Simulation summary

At the r2SCAN meta-GGA level, orthorhombic SrCaZnP<sub>2</sub> (space group Cmc2<sub>1</sub>) shows an average volume per atom of 24.5 Å^3/atom.
According to r2SCAN meta-GGA, orthorhombic IrPTe (space group Pbca) (temperature: 300) has a lattice thermal conductivity along the most conductive direction at 300 K (BTE, r2SCAN) of 29.77 W/mK, a directionally averaged lattice thermal conductivity κ<sub>l</sub> at 300 K for a monoisotopic composition (Peierls–Boltzmann equation, r2SCAN) of 26.61 W/mK, a relative weight of four-phonon processes in the scattering of heat-conducting phonons at 300 K (r2SCAN Boltzmann transport) of 4.8 %, a thermal-conductivity-weighted median phonon mean free path at 300 K from r2SCAN BTE calculations of 119.5 nm, a lattice thermal conductivity along the a axis at 300 K from the Boltzmann transport equation with r2SCAN of 27.48 W/mK and a κ<sub>ph</sub>(300 K) parallel to b from the Peierls–Boltzmann equation at the r²SCAN level of 29.77 W/mK.
According to Boltzmann equation in PET-MAD, on a structure that the potential relaxed and DFT didn't, rhombohedral TiWFeCoZnAs<sub>3</sub> (space group R3m) (temperature: 300) has a mean LTC at 300 K (phonon Boltzmann equation, machine-learned force field) of 7.91 W/mK, a MLIP-BTE lattice thermal conductivity κ<sub>L</sub> in the best-conducting direction at 300 K of 9.54 W/mK, a lowest principal lattice thermal conductivity (LTC) at 300 K from a phonon BTE calculation with a machine learning potential (MLP) of 4.65 W/mK, a κ<sub>L</sub> anisotropy (max/min) at 300 K from the phonon BTE with an ML potential of 2.05, a mean lattice contribution to the thermal conductivity at 300 K with all elements monoisotopic (Boltzmann equation, machine-learnt potential) of 7.99 W/mK and a mean relative phonon linewidth at 300 K (BTE, machine-learning potential) of 0.91 %.
At the r2SCAN meta-GGA level, YRh3O6 (space group C2/m) shows a rigidity modulus of 70 GPa and a Young's modulus of 182 GPa.
According to r²SCAN+rVV10, 2H-niobium(IV) telluride has a theoretical band gap E<sub>g</sub> of 0.00 eV. As measured, NbTe2 (C2/m) has a band gap of 0 eV (a metal, no gap).
At the r²SCAN+rVV10 level, rhombohedral GeAs<sub>2</sub>Te<sub>4</sub> (space group R-3m) shows a total magnetic moment per atom of 0.00 μB/atom.
At the Boltzmann equation in r²SCAN level, tetragonal caesium azide (space group I4/mcm) (temperature: 300) shows an average phonon linewidth-to-frequency ratio at 300 K from the Boltzmann transport equation with r2SCAN of 57.96 %.
At the r2SCAN meta-GGA level, orthorhombic beryllium silicon nitride (space group Pmc2<sub>1</sub>) (temperature: 300, grain: 20) shows a lattice thermal conductivity along the most conductive direction at 300 K (BTE, r2SCAN) of 275.46 W/mK, a directionally averaged lattice thermal conductivity κ<sub>l</sub> at 300 K for a monoisotopic composition (Peierls–Boltzmann equation, r2SCAN) of 206.72 W/mK, a relative weight of four-phonon processes in the scattering of heat-conducting phonons at 300 K (r2SCAN Boltzmann transport) of 2.3 %, a thermal-conductivity-weighted median phonon mean free path at 300 K from r2SCAN BTE calculations of 171.1 nm, a lattice thermal conductivity along the a axis at 300 K from the Boltzmann transport equation with r2SCAN of 275.46 W/mK and a κ<sub>ph</sub>(300 K) parallel to b from the Peierls–Boltzmann equation at the r²SCAN level of 141.76 W/mK.
According to DFT (PBEsol), hexagonal MgTi<sub>2</sub>WN<sub>4</sub> (space group P6<sub>3</sub>/mmc) has a total magnetic moment per atom of 0.00 μB/atom.
At the r2SCAN meta-GGA level, MgB4 (space group Pnma) shows a total magnetic moment per atom of 0.00 μB/atom.
At the r2SCAN meta-GGA level, tetragonal LaScNi<sub>2</sub>Bi<sub>2</sub> (space group P-4m2) shows a rigidity modulus of 47 GPa and a Young's modulus of 119 GPa.
According to r²SCAN+rVV10, MgNbRuIn (space group F-43m) has a rigidity modulus of 53 GPa and a Young's modulus of 142 GPa.
At the r²SCAN+rVV10 level, monoclinic SbS<sub>2</sub> (space group C2/m) shows a D<sub>calc</sub> of 4.30 g/cc, a decomposition energy (negative if stable) of 7 meV per atom and an E<sub>coh</sub> per atom of 3.24 eV per atom.
At the r²SCAN+U level, K3MoO4 (space group P21/c) shows a theoretical smallest direct band-gap energy E<sub>g</sub>,dir of 1.94 eV and a theoretical band gap in the presence of spin-orbit coupling of 1.62 eV.
According to r2SCAN meta-GGA, the trigonal Li<sub>5</sub>BaYCdBiSb<sub>3</sub>(01-13) surface (space group P3m1) has a surface formation energy of 0.51 J m⁻².
According to r2SCAN meta-GGA, rhombohedral ScIrS<sub>3</sub> (space group R-3) has an E<sub>f</sub> of -1.25 eV per atom.
At the r2SCAN meta-GGA level, the (221) surface of NdCrB4 (space group Cmmm) shows a vacuum work function of 3.67 eV.
According to r2SCAN meta-GGA, rhombohedral BaYbFe<sub>6</sub>Pt<sub>2</sub>Sb<sub>24</sub> (space group R-3) has a compression modulus of 94 GPa.
At the HSE06 hybrid DFT level, ReW2TaS8 (space group Pmmn) shows a theoretical band gap E<sub>g</sub> of 1.50 eV.
At the r2SCAN meta-GGA level, the trigonal CaBi<sub>5</sub>(01-11) surface (space group P-3m1) (remark: perhaps lowered by a distortion) shows a surface formation energy of 0.20 J m⁻².
At the r²SCAN+rVV10 level, hexagonal WMoSe<sub>2</sub>S<sub>2</sub> (space group P-6m2) shows a rigidity modulus of 39 GPa and a Young's modulus of 94 GPa.
According to r²SCANh, Bi2Ti3O9 (space group P21/m) has a theoretical band gap E<sub>g</sub> of 2.98 eV.
At the r2SCAN meta-GGA level, hexagonal Zr<sub>3</sub>TeSe<sub>2</sub> (space group P-62m) shows an average volume per atom of 21.5 Å^3/atom.
According to r²SCAN with the gap of HSE06, with independent particles, orthorhombic ZnGaNbW<sub>2</sub>O<sub>8</sub> (space group Cmc2<sub>1</sub>) has an optical constant k of the film at 633 nm of 0.00 and a real part of the film's complex refractive index at 633 nm of 2.68.
According to r2SCAN meta-GGA, the monoclinic LiYGe<sub>2</sub>Se<sub>4</sub>(11-2) surface (space group Cm) has a surface formation energy of 0.35 J m⁻².
At the r2SCAN meta-GGA level, the (11-20) surface of HgSn4 (space group P6/mmm) shows a vacuum work function of 4.12 eV.
According to HSE06 hybrid DFT, tetragonal Zn<sub>2</sub>GaPN<sub>4</sub> (space group I-42m) has a theoretical smallest direct band-gap energy E<sub>g</sub>,dir of 3.77 eV, a theoretical band gap in the presence of spin-orbit coupling of 3.27 eV, a D<sub>calc</sub> of 5.64 g/cc and a decomposition energy (negative if stable) of 60 meV per atom.
At the r2SCAN meta-GGA level, cubic technetium (space group Pm-3n) shows an E<sub>f</sub> of 0.09 eV per atom.
At the r2SCAN meta-GGA level, LaInSn3Se5 (space group R3m) shows an average volume per atom of 29.6 Å^3/atom.
At the r²SCAN+rVV10 level, the trigonal Cu<sub>2</sub>Mg<sub>5</sub>Cd<sub>3</sub>I<sub>18</sub>(10-11) surface (space group P321) shows a surface formation energy of 0.21 J m⁻².
According to r2SCAN meta-GGA, 1T-TiTe2 (space group P-3m1) has a root mean square Fermi velocity of 4.51 10⁵ m/s, an unscreened plasma frequency along a of 3.37 eV, an ω<sub>p</sub> (E ∥ b) of 3.37 eV and a plasma energy along the c direction of 1.99 eV.
At the r2SCAN meta-GGA level, tetragonal CaY<sub>3</sub>O<sub>2</sub>N<sub>2</sub> (space group P4/mmm) shows an E<sub>f</sub> of -2.56 eV per atom.